| Compound | Space group | measured | Method | Mean atomic volume [Å³/atom] |
|---|---|---|---|---|
| LuGaO3 | R3c | - | MACE-MPA-0 (machine-learned potential) | 11.6 |
| orthorhombic AlBiNi2 | Pmn2_1 | - | optB88-vdW | 16.5 |
| cubic GeRu | Pm-3m | - | PET-OMAD-S (machine-learned potential) | 13.5 |
| Ru2GaP | P21 | - | PET-OMAD-S (machine-learned potential) | 13.5 |
| trigonal Al3NbTi2 | P-3m1 | - | PET-MAD-S 1.6 (machine-learned potential) | 16.2 |
| tetragonal NbP (niobium phosphide) | I4_1md | - | PET-OMat-S+D3(BJ) (machine-learned potential) | 15.6 |
| monoclinic GaInO6Sc2 | Cm | - | PBE | 13.1 |
| tetragonal BaGa2InNaP4 | P-42m | - | PBE | 27.5 |
| tetragonal ordered Zn0.5Cd0.5O | P-4m2 | - | PBE | 14.4 |
| In2Al5Ga | Fmmm | - | PET-OMat-S (machine-learned potential) | 19.8 |
| trigonal CoNi2Si6 | P-3m1 | - | PET-OMat-S (machine-learned potential) | 13.1 |
| half-Heusler MnNiSb | - | volume = 17.35 Å³/atom (diffraction) | PBEsol | 16.4 |
| orthorhombic Al2Zn | Immm | - | PBEsol | 15.7 |
| orthorhombic MoSiZr | Fmmm | - | PET-OMat-S (machine-learned potential) | 16.6 |
| cubic PtSiTi | F-43m | - | PBE | 17.1 |
| zinc-blende ZnS | F-43m | volume = 20.51 Å³/atom (diffraction) | PBE | 20.1 |
| tetragonal C2Hf3N2Ti | P4mm | - | PBE | 11.7 |
| rhombohedral GaO3Sc | R-3 | - | SevenNet-l3i5 (machine-learned potential) | 11.0 |
| rutile VO2 | P42/mnm | volume = 9.77 Å³/atom (diffraction) | PBE | 10.1 |
| Cr3Si-type triniobium aluminide | - | - | PW91 | 17.7 |
| CsCl-type LaZn | - | volume = 26.37 Å³/atom (diffraction) | PET-OMat-S (machine-learned potential) | 26.6 |
| AlGaCl6 | C2 | - | PET-MAD-S 1.6+D3(BJ) (machine-learned potential) | 22.4 |
| monoclinic ReS4W | C2/m | - | r2SCAN+D3(BJ) | 17.8 |
| orthorhombic I2SSb2Se | Pmc2_1 | - | PET-OMat-S+D3(BJ) (machine-learned potential) | 29.9 |